We ran r²SCAN+U+rVV10 on Ni3Zn2O8 (No. 186) and found that its theoretical density is 5.80 g/cc and its decomposition energy (negative if stable) is 103 meV per atom.

When CoMg15O16 (No. 123) is calculated with Boltzmann equation in r²SCAN+U (remark: without scattering by spins), the ratio of maximum to minimum directional lattice thermal conductivity at room temperature from the Boltzmann transport equation with r2SCAN+U is 1.06, the lattice thermal conductivity along the least conductive direction at room temperature (BTE, r2SCAN+U) is 33.20 W m-1 K-1 and the r2SCAN+U direction-averaged lattice thermal conductivity κ_L at room temperature is 34.5 W m-1 K-1.

When Bi2CdTe4 (R-3m) is calculated with r²SCAN+rVV10, the G is 17 GPa and the Young's modulus E is 43 GPa.

We ran r²SCAN+U on Li2MnF6 (lithium hexafluoromanganate(IV)) (No. 146) and found that its average volume per atom is 10.6 A^3/atom. As measured, Li2MnF6 (P-3m1) has a volume of 10.44 Å³/atom (diffraction).